Computed values

Compound & Symmetry & Method & Volume [Å^3/atom] & experiment \\
\hline
HgAu2SnSe3S & Cm & r2SCAN+rVV10 & 26.0 & - \\
Ba2CaMgAl2F14 & C2/c & r2SCAN+rVV10 & 12.6 & volume 12.85 Å³/atom (diffraction) \\
SrPb$_3$S$_4$ & R$\bar{3}$m, #166 & r2SCAN+rVV10 & 26.6 & - \\
YCu & Pm-3m & DFT-r2SCAN & 20.8 & - \\
WNi2 & Immm & revTPSS & 12.0 & - \\
Gd$_2$Ni$_2$Zn & Immm, #71 & DFT-r2SCAN & 18.5 & - \\
Sr8CdMn3Ge8O4S24 & I-4 & DFT-r2SCAN & 23.8 & - \\
Zn2GeO4 & R-3 & DFT-HSE06 & 13.4 & volume 13.41 Å³/atom (diffraction) \\